Mg4IrCu (space group I422) by DFT (PBEsol) → average volume per atom 17.9 Å³ per atom
Co4Mn3Fe (space group Im-3m) by r²SCAN+rVV10 → average volume per atom 11.4 Å³ per atom
Nb2TaMo3 (space group P2/m) by DFT (r2SCAN) → average volume per atom 16.7 Å³ per atom
LaLuAg2Cu2Zn6 (space group Imm2), -1.6% (010) biaxial strain by hybrid DFT (HSE06) → average volume per atom 17.5 Å³ per atom
NiAl5 (space group I4/mcm) by r²SCAN+rVV10 → average volume per atom 15.4 Å³ per atom
Ba2SSe (space group P4/mmm) by DFT (PBEsol) → average volume per atom 33.6 Å³ per atom
Mg2InAl3O8 (space group R-3m) by DFT (r2SCAN) → average volume per atom 10.3 Å³ per atom
NiZrF6 (space group Fm-3m), -0.75% (001) biaxial strain by PET-OMat-S (machine-learned potential) → average volume per atom 16.3 Å³ per atom
B2CS (space group I-42d) by DFT (PBEsol) → average volume per atom 8.7 Å³ per atom
La3SnO (space group Pm-3m), -1.6% (001) biaxial strain by hybrid DFT (HSE06) → average volume per atom 25.3 Å³ per atom
Si2Ge3C (space group Imm2), -0.5% (001) biaxial strain by DFT (r2SCAN) → average volume per atom 17.8 Å³ per atom
hexagonal zinc sulfide by DFT (r2SCAN) → average volume per atom 19.6 Å³ per atom [observed: volume 19.81 Å³/atom (diffraction)]
TiRh2Zn (space group P4/mmm) by DFT (r2SCAN) → average volume per atom 13.9 Å³ per atom
copper zinc silicon selenide (space group I-42m) by DFT (r2SCAN) → average volume per atom 21.1 Å³ per atom
Rb4AlGa3Si2Ge2 (space group Imm2) by DFT (PBEsol) → average volume per atom 29.2 Å³ per atom
Mo2SSe2Te (space group Pm), +2% (001) biaxial strain by rVV10 → average volume per atom 22.6 Å³ per atom
Al2BAs3 (space group P3m1), -1% uniaxial strain along [0001] by N12 → average volume per atom 19.2 Å³ per atom
Ge7S2SeTe4 (space group R3m) by r²SCANh → average volume per atom 25.4 Å³ per atom
V2Os3 (space group I4/mmm) by hybrid DFT (HSE06) → average volume per atom 13.7 Å³ per atom
Zr3S2Se4 (space group P-3m1), -1% (0001) biaxial strain by GFN1-xTB (tight binding) (remark: doubtful: it relaxed to a cell whose proportions differ from the given one's by over 8%) → average volume per atom 23.2 Å³ per atom
PtRuNi2Si2 (space group P4mm) by rev-vdW-DF2 → average volume per atom 12.5 Å³ per atom
Na2LaO6I (space group R-3), +1% (11-20) biaxial strain by MACE-MPA-0 (machine-learned potential) → average volume per atom 14.4 Å³ per atom
LaAgAu3 (space group Imm2) by hybrid DFT (HSE06) → average volume per atom 21.9 Å³ per atom
In6P2AsSb3 (space group P3m1) by AM05 → average volume per atom 30.6 Å³ per atom